DFT results

Task: estimate the hybrid DFT (HSE06) result for La3LuS6 [P3m1].
Answer: formation energy per atom -2.28 eV atom⁻¹

Q: What does DFT (PBEsol) give for Ba$_{2}$TlInSb$_{2}$ [Cm]?
A: The formation energy per atom is -0.68 eV atom⁻¹.

Q: What does PET-OMat-S (machine-learned potential) give for Sn3As4 [I-43d]?
A: The formation energy per atom is 0.11 eV atom⁻¹.

Task: estimate the PET-OMat-S (machine-learned potential) result for CsZnAs [P6$_{3}$/mmc].
Answer: formation energy per atom -0.43 eV atom⁻¹

Q: What does DFT (r2SCAN) give for PtSb2 [Fm-3m]?
A: The formation energy per atom is -0.23 eV atom⁻¹.
Measurements on PtSb2 (Pa-3) find a formation enthalpy of -161 kJ/mol (at 298 K, by direct synthesis calorimetry).

Q: What does rSCAN give for Ti$_{2}$TaMoSi$_{4}$ [Pmm2] (remark: doubtful: it includes the strain energy of another functional's geometry)?
A: The formation energy per atom is -0.34 eV atom⁻¹.

Task: estimate the r2SCAN+D3(BJ)-ATM result for AgScGa [P6$_{3}$/mmc].
Answer: formation energy per atom -0.37 eV atom⁻¹

Q: What does MACE-MPA-0 (machine-learned potential) give for Zr$_{2}$InS$_{4}$ [P2/m]?
A: The formation energy per atom is -1.32 eV atom⁻¹.

Task: estimate the BLYP result for Sr$_{2}$CaZn$_{3}$ [P4/mmm].
Answer: formation energy per atom -0.29 eV atom⁻¹

Task: estimate the DFT (PBEsol) result for Sr$_{2}$Cu$_{2}$InSi [P4mm].
Answer: formation energy per atom -0.29 eV atom⁻¹

Task: estimate the hybrid DFT (HSE06) result for Sc$_{4}$PTe$_{4}$ [C2/m].
Answer: formation energy per atom -1.51 eV atom⁻¹

Q: What does DFT (PBEsol) give for ZnGeO3 [Amm2]?
A: The formation energy per atom is -1.56 eV atom⁻¹.

Task: estimate the hybrid DFT (HSE06) result for Cu$_{2}$Si [Fm$\bar{3}$m].
Answer: formation energy per atom 0.12 eV atom⁻¹

Task: estimate the r2SCAN+rVV10 result for IrNiSi [P42/mmc].
Answer: formation energy per atom -0.52 eV atom⁻¹

Task: estimate the hybrid DFT (HSE06) result for V$_{2}$AlZn$_{5}$ [C222].
Answer: formation energy per atom -0.11 eV atom⁻¹

Q: What does hybrid DFT (HSE06) give for ScPd$_{2}$Zn$_{2}$ [P$\bar{3}$m1]?
A: The formation energy per atom is -0.66 eV atom⁻¹.